DFT results

| formula | symmetry | case | functional | remark | average volume per atom [A^3/atom] | expt. |
|---|---|---|---|---|---|---|
| MgAg₂Sn | P4/mmm | - | GGA-PBEsol | - | 18.9 | - |
| CaAgCuSi₂ | I-4m2 | at p = 4.5 GPa | GGA-PBEsol | - | 16.4 | - |
| cesium oxide (Cs₂O) | Fm-3m | - | DFT-LDA | - | 27.9 | Cs2O (R-3m): volume 33.10 Å³/atom (diffraction) |
| Mg4Au4GaHg3 | P-43m | - | HSE | - | 22.2 | - |
| MgCaS2 | R-3m | - | MACE-MPA-0 (machine-learned potential) | - | 20.5 | - |
| Ti₈Si₅C | I-4 | - | r²SCAN+D3(BJ) | - | 14.4 | - |
| NiAu₃Al₈ | Pm-3m | - | HSE | - | 17.3 | - |
| Mo₈Pd | I4/mmm | - | HISS | - | 15.4 | - |
| wurtzite BP | P63mc | -2% biaxial strain in the (0001) plane | GGA-PBEsol | - | 11.1 | unstrained BP (F-43m): volume 11.77 Å³/atom (diffraction) |
| MgSn2BiAs | Cmc21 | - | GGA-PBEsol | - | 26.2 | - |
| Ru₄CuPtAl₆ | C2/m | - | HSE | - | 13.2 | - |
| rhombohedral boron nitride | - | uniaxial strain ε = -2% along [11-20] | r²SCAN+rVV10 | - | 8.6 | unstrained BN (F-43m): volume 5.91 Å³/atom (diffraction) |
| Zr₃V₂CN₄ | P3m1 | - | HSE | doubtful | 10.9 | - |
| Ta₂Pt | P4/nmm | - | HSE | - | 17.1 | - |
| rock-salt InP | Fm-3m | - | DFT-LDA | - | 20.1 | InP (F-43m): volume 25.03 Å³/atom (diffraction) |
| NaNCO | R3m | - | PBE0 | - | 14.5 | volume 13.93 Å³/atom (diffraction) |
| KMnF₂Cl₂ | P4/mmm | - | HSE03 | - | 20.4 | - |
| SnTi₂Te₆ | P-31m | - | rVV10 | - | 30.4 | - |
| SrCu₂O₂ | I4₁/amd | under biaxial strain of +1.5% in the (001) plane | rigid-ion Morse (force field) | doubtful: it relaxed to a cell whose proportions differ from the given one's by over 8% | 14.0 | - |
| GeSn3O8 | Pmmm | - | GGA-PBEsol | - | 11.5 | - |
| V₂MoTe₆ | C2/m | - | r²SCAN+D3(BJ) | - | 25.0 | - |
| Ga2O3 | P63/mmc | - | r²SCAN+SOC | - | 10.2 | Ga2O3 (C2/m): volume 10.44 Å³/atom (273 K, diffraction) |
| CaRuSn | P4/nmm | - | PET-OMat-S (machine-learned potential) | - | 24.2 | - |
| ScGaAl₂N₄ | P-42m | - | r²SCAN | - | 11.7 | - |
| cesium lead bromide (CsPbBr₃) | I4/mcm | under biaxial strain of -0.8% in the (110) plane | GGA-PBEsol | - | 38.8 | unstrained CsPbBr3 (Pnma): volume 39.66 Å³/atom (293 K, diffraction) |
| Al₂CTe | P-4m2 | - | GGA-PBEsol | - | 18.6 | - |
| Mg₂HgO₃ | P-6m2 | - | GGA-PBEsol | - | 13.5 | - |
| W2NiAl3 | R-3m | - | GGA-PBEsol | - | 13.5 | - |
| Y₂PdGe | Amm2 | - | r²SCAN | - | 22.9 | - |
| NiAs-type SnCu | - | under biaxial strain of -1% in the (0001) plane | r²SCAN | - | 18.4 | unstrained SnCu (P63/mmc): volume 19.33 Å³/atom (diffraction) |
| Ta₂V₃ | Fmmm | at p = 4 GPa | SevenNet-0 (machine-learned potential) | - | 15.1 | - |
| Li₂CdSiSeS₂Te | P1 | - | GGA-PBEsol | - | 23.0 | - |